[PET-OMat-S (machine-learned potential)] tetragonal Ta2VSi2 (P4/mbm): second-order elastic constant C44 = 146.4 GPa, VRH Poisson's ratio = 0.254, longitudinal acoustic velocity (polycrystalline average) = 5.871 km s⁻¹, shear sound speed (polycrystalline) = 3.373 km s⁻¹, Θ_D (elastic) = 451.9 K
[HSE06+D3] MgWO4 (C2/c), sheet, 1 layer: calculated direct gap E_g,dir = 5.777 eV [experiment: bulk MgWO4 (P2/c): band gap 4.95 eV (77 K, excitation threshold of thermally stimulated luminescence)]
[PBEsol] monoclinic LaSeO3F (P21/m), (001)-oriented surface, 6.7 Å thick layer: VBM depth below vacuum = 5.95 eV
[HSE06] ordered ZrSe1.5Te0.5, neutral Se monovacancy (site 1 of 3) in a sheet, 36 atoms/cell (remark: doubtful): WF = 4.69 eV
[PET-OMat-S (machine-learned potential)] tetragonal MnCo7 (P4/mmm), neutral Mn monovacancy, 32-atom cell, Co-rich growth conditions: defect formation energy = 2.13 eV
[PBEsol] Lu2O2Se (P63/mmc), neutral Se vacancy, 30-atom cell, from the pure elements: defect formation energy = 4.28 eV
[PBEsol] orthorhombic Cu2CdSiS2Se2 (Fmm2), (110)-oriented surface, 8.3 Å thick layer: CBM depth below vacuum = 5.10 eV
[HSE06] tetragonal V5Cr4Ni (P4/mmm), (101)-oriented surface, 8.5 Å thick layer: WF = 3.63 eV